DFT results

Task: estimate the HSE06 result for SrSn₂P₂ [R3̄m, #166].
Answer: calculated minimum vertical gap between the valence and conduction bands 0.23 eV

Q: What does r2SCAN+rVV10 give for K₁₁Bi₅O₁₁ [Cm, #8]?
A: The formation energy from the elements is -1.41 eV per atom.

Q: What does full matrix elements in PBEsol, on HSE06's bands give for alpha-Ga₂O₃ (carriers: electrons)?
A: The electron mobility calculated with full electron–phonon matrix elements is 420 cm²/(V s).

Q: What does r2SCAN+U give for CaCl2-type PtO₂?
A: The calculated bandgap is 0.83 eV.
Measurements on PtO2 (P-3m1) find a band gap of 1.3 eV (film, optical).